{"compound": "MnGeO3", "space_group": "R3c, rhombohedral", "system": "P = 10 GPa", "method": "PBEsol+U", "remark": "not the ground state", "cell volume per atom [Å³ per atom]": 9.7, "expt.": "MnGeO3 (Pbca) at ambient pressure: volume 12.20 Å³/atom (diffraction)"}